Calculated properties

With rVV10, we obtain for a neutral tin-on-cadmium antisite defect (SnCd) in Sn3CdO4 in P2_1/m, No. 11 (32-atom supercell, elemental reference states) a ΔE_f of -1.29 eV.

Calculations on the (010) surface of Rh5Sn in Cmmm (11.6 Å film) with hybrid DFT (HSE06) yield a density of states within about 0.2 eV of the Fermi energy of 0.834 states/eV per atom.

Calculations on Na substituting for Sc in rock-salt ScSe in Fm-3m (1 in 16) with DFT (r2SCAN) yield a substitution energy of -0.19 eV.

Calculations on a (11-20)-oriented surface of In4Ag2RhBa in R-3m, No. 166 (slab thickness = 4.6 Å) with DFT (r2SCAN) yield a work function of 3.57 eV.

With hybrid DFT (HSE06), we obtain for Al2PdNi in P2_1, No. 4 a density of states within about 0.4 eV of the Fermi energy of 0.242 states/eV per atom.

Calculations on the (010) surface of BaCaC2O6 in P21/m (7.8 Å film) with DFT (r2SCAN) yield an E_vac − E_CBM of 1.18 eV.

Calculations on Hf2Ni2AlAs in I-42d with DFT (PBEsol) yield a Θ_D (elastic) of 379.3 K.

With PET-OMat-S (machine-learned potential), we obtain for InHf4C2Sb in P-6m2, No. 187 an E_f of -0.75 eV/atom.

With vdW-DF2, we obtain for the (010) surface of VIr5 in Cmmm (11.4 Å film) (remark: doubtful: it includes the strain energy of another functional's geometry) a surface energy per unit area of 2.29 J/m^2.

With MS0, we obtain for the (010) surface of SnPtO4 in Cmmm (6.6 Å film) (remark: doubtful: it includes the strain energy of another functional's geometry) a surface energy per unit area of 1.12 J/m^2.

With MACE-MPA-0 (machine-learned potential), we obtain for InTe in I4/mcm, No. 140 an E_f of -0.32 eV/atom. Experiment gives it a formation enthalpy of -71.2 kJ/mol (298.15 K, direct synthesis in a calorimetric bomb).

Calculations on a neutral native zirconium interstitial (Zr_i) in CoZrScGe2 in C2/m, No. 12 (30-atom supercell, elemental reference states) with PET-OMat-S (machine-learned potential) yield a ΔE_f of 3.73 eV.